formula  symmetry  system  functional  remark  result  measured
spinel Fe2ZnO4  -  -  PET-OMat, harmonic, on a structure that the potential relaxed and DFT didn't  without LO-TO splitting  ω_max(Γ) 633 cm⁻¹  highest zone-centre phonon 647 cm⁻¹ (spinel, 300 K, Raman spectroscopy)
SrBi2Nb2O9  Cmc21  -  r2SCAN+D4  -  a 24.842 angstrom; lattice parameter b 5.554 angstrom; lattice parameter c 5.564 angstrom  a = 25, b = 5.506, c = 5.506 Å (diffraction, on the paper's own axes)
A15 AlMo3  -  -  BLYP  -  a 5.026 angstrom  a = 4.95 Å (A15)
CaTa2O6  Pnma  -  B3LYP  -  atomic volume 12.8 Å^3/atom  volume 12.41 Å³/atom (diffraction)
GdScS3  Pnma  -  r2SCAN  -  Gd spin moment 6.97 μB  -
D024 Pd3Ti  -  at the r²SCAN equilibrium geometry  RPA  -  binding energy per atom relative to free atoms 4.52 eV/atom  -
rock-salt RbBr  -  -  PBEsol  without LO-TO splitting  ω_max(Γ) 85 cm⁻¹  RbBr (Fm-3m): highest zone-centre phonon 88 cm⁻¹ (film, far-infrared transmission)
PbFeO(BO3)  Pnma  -  RPBE  -  isotropic shear modulus 24.2 GPa; E (polycrystalline average) 61.1 GPa; Poisson's ratio of a randomly oriented polycrystal 0.261; elastic constant C11 33.6 GPa; elastic constant C12 26.7 GPa; elastic constant C13 39.9 GPa  -
orthorhombic MoO3  -  -  r2SCAN+rVV10  -  E_f -2.07 eV/atom  formation enthalpy -745.3 kJ/mol (298 K, Kubaschewski thermochemical tables)
In3Ce  #221  -  r2SCAN+rVV10  -  Ce spin moment 0.93 μB  ordered moment 0.65 μB (AuCu3 type, for Ce)
In2La2BaS7  #55  at the r²SCAN equilibrium geometry  HSE06 with spin-orbit coupling  -  calculated smallest direct gap 2.23 eV  -
Ga5Gd3O12  #230  -  PBE+D3  -  E_f -2.57 eV/atom  -
GaTlTe2  #140  -  PBE0  -  calculated energy gap 1.61 eV  band gap 0.84 eV (thermal gap from electrical transport)
demicheleite-(Br) (BiSBr)  #62  -  PBEsol  -  calculated energy gap 1.85 eV  optical gap 1.96 eV (optical absorption)
uvarovite (Cr2Ca3Si3O12)  -  -  r2SCAN+rVV10  -  calculated energy gap 3.38 eV  -
KZn4(BO3)3  P2/c  on the r2SCAN structure  G0W0 from r2SCAN  -  calculated smallest direct gap 5.95 eV  -